DFT results

We ran HSE06@PBE on a sheet of In2GaAlSe6 [Cm] (2 layers) and found that its calculated band-gap energy is 1.82 eV.

When the (100) face of Si2CGe [P-4m2] (8.7 Å thick layer) is calculated with GGA-PBE, the calculated band-gap energy is 0.00 eV.

When Ga2PN [P-4m2] is calculated with HSE, the calculated band-gap energy is 0.33 eV.

When a thin (001)-oriented layer of Rb2CaH4 (approx. thickness 15 Å, Cl instead of the outermost H) is calculated with HSE, the calculated band-gap energy is 4.77 eV.

When the (100) face of MgZnF4 [Cmmm] (6.5 Å thick layer) is calculated with HSE06@PBE, the calculated band-gap energy is 7.08 eV.

We ran HSE06@PBE on the (11-20) surface of MgZnTe2 [P3m1] (4.4 Å film) and found that its calculated band-gap energy is 3.61 eV.

When arsenic triselenide (As2Se3) [C2/m] is calculated with GLLB-SC, the calculated band-gap energy is 0.91 eV. In the lab, As2Se3 (amorphous) shows an optical gap of 1.8 eV (300 K, optical absorption).

We ran HSE06@PBE on the (100) surface of ZrO2 [P42/nmc] (5.4 Å film) and found that its calculated band-gap energy is 4.39 eV. As measured, bulk ZrO2 (tetragonal, P42/nmc) has a band gap of 5.8 eV.

We ran HSE on antimony selenoiodide (SbSeI) [Pnma] and found that its calculated band-gap energy is 1.92 eV. Measurements on it find a band gap of 1.71 eV.

We ran HSE06@PBE on tetragonal strontium hafnate and found that its calculated band-gap energy is 5.85 eV. Measurements on SrHfO3 (cubic perovskite, Pm-3m) find a band gap of 6.1 eV.

When V2NbB3 [P-3m1] is calculated with GGA-PBE, the calculated band-gap energy is 0.00 eV.

We ran r2SCAN+D3(BJ) on AlGaN2 [R-3m] and found that its calculated band-gap energy is 3.15 eV.

When a 2D form of TaMoS4 [Pm] (1-layer) is calculated with optB88-vdW, the calculated band-gap energy is 0.00 eV.

We ran revPBE on the (100) face of SrPbZrTiO6 [I-4] (11.4 Å thick layer) and found that its calculated band-gap energy is 2.57 eV.

When NiCu [C2/m] is calculated with AM05, the calculated band-gap energy is 0.00 eV.

When CaSn3S4 [Pm-3m] is calculated with HSE03, the calculated band-gap energy is 0.00 eV.

When AlIn3P2As2 [Fmm2] is calculated with HSE06@PBE, the calculated band-gap energy is 1.33 eV.

When a 2D form of MoSTe is calculated with HSE, the calculated band-gap energy is 1.69 eV.

We ran HSE06@PBE on tetragonal bismuth oxybromide and found that its calculated band-gap energy is 3.03 eV. When it is measured, the band gap is 2.87 eV.

When the (11-20) surface of BiSb [R3m] (13.3 Å film) is calculated with rSCAN, the calculated band-gap energy is 0.32 eV.

When Li2GaInO4 [C2221] is calculated with GGA-PBE, the calculated band-gap energy is 2.33 eV.

When HfWVIrO8 [Pmmm] is calculated with GGA-PBE, the calculated band-gap energy is 0.00 eV.

We ran HSE06@PBE on CdZn2Te3 [P3m1] and found that its calculated band-gap energy is 1.47 eV.

We ran r2SCAN+SOC on the (110) face of Ta2WRu [P4/mmm] (6.7 Å thick layer) and found that its calculated band-gap energy is 0.00 eV.